Formula & Space group & Method & Result & observed \\
\hline
N$_2$Sr$_2$Zn & I4/mmm & HSE06 & theoretical minimum direct band gap 1.69 eV & - \\
trigonal tripotassium sodium diselenate & - & HSE06 & theoretical minimum direct band gap 5.96 eV & - \\
Ga$_2$I$_4$Zn & P2$_1$ & HSE06 & theoretical minimum direct band gap 2.80 eV & - \\
rocksalt rubidium iodide & - & HSE06 & theoretical minimum direct band gap 4.93 eV & band gap = 6.1 eV (rocksalt) \\
Cl$_3$Mg$_3$P & Pm$\bar{3}$m & HSE06 & theoretical minimum direct band gap 3.34 eV & - \\
KMgH$_3$ (potassium magnesium hydride) & Pm$\bar{3}$m & HSE06 & theoretical minimum direct band gap 5.88 eV & - \\
trigonal yttrium oxysulphide & - & HSE06 & theoretical minimum direct band gap 4.37 eV; density ρ 4.92 g/cm^3 & density = 4.89 g/cm³ (hexagonal) \\
KSiBO4 & I-4 & HSE06 & theoretical minimum direct band gap 7.19 eV & - \\
ZnSnF6 & R-3 & HSE06 & theoretical minimum direct band gap 6.36 eV; theoretical E$_g$ (with SOC) 6.36 eV & - \\
GdFeO3-type NaO$_3$Pa & - & HSE06 & theoretical minimum direct band gap 5.10 eV & - \\
ordered AgI$_{0.5}$Cl$_{0.5}$ & R$\bar{3}$m & r2SCAN+rVV10 & theoretical minimum direct band gap 1.05 eV & - \\
NaZn3AlS5 & Cmc21 & HSE06 & theoretical minimum direct band gap 3.18 eV & - \\